Computed values

formula, symmetry, system, method, remark, result, expt.
Ag₃LaGa₂O₆, C2/m, +1% [100] uniaxial strain, HSE06, -, calculated band gap 2.24 eV, -
Co₂MnGa, P4/mmm, "P4/mmm site ordering, fraction of unlike pairs = 67%", r2SCAN, -, energy of formation -0.22 eV per atom, "Co2MnGa (Fm-3m): formation enthalpy = -120 kJ/mol (powder, 298 K, high-temperature direct synthesis calorimetry)"
MnCrP₂, P6₃/mmc, -, PET-OMat-S (machine-learned potential), -, bulk modulus 154 GPa, -
Ba₃SrGe₂O₆, P-3m1, +1% biaxial strain parallel to (10-10), r2SCAN, -, volume 18.8 Å³ per atom, -
YCuS2, Pnma, -, optB86b-vdW, doubtful: it includes the strain energy of another functional's geometry, energy of formation -1.53 eV per atom, -
C₁₀H₄Bi₂S₂, P2₁/c, -, r²SCAN+SOC, -, density of states within about 0.4 eV of the Fermi level 0.091 states/eV per atom, -
2H-SrNiO₃, -, -3% [1-100] uniaxial strain, HSE06, -, volume 11.7 Å³ per atom, -
InGaP₂, P3m1, -, PBEsol, -, mean electron mass 0.09 electron masses, "InGaP2 (alloy, F-43m): electron mass = 0.092 m_e (film, optically detected cyclotron resonance)"
SmO₂, C2/m, -, PBEsol, -, mean distance from the Sm site to its 8 nearest neighbours 2.409 Å, -
HfN, P-62m, -, MS2, -, density of states within about 0.2 eV of the Fermi level 0.586 states/eV per atom, -
YScCu2O4, P-3m1, -1.2% biaxial strain in the (0001) plane, r2SCAN, -, calculated smallest direct gap 2.744 eV, -
Sc2FeCo3, R-3m, -, r2SCAN, -, density of states within about 0.2 eV of the Fermi level 0.683 states/eV per atom; spin polarisation near the Fermi level -50.75 %; largest spin moment on one atom 2.620 μB, -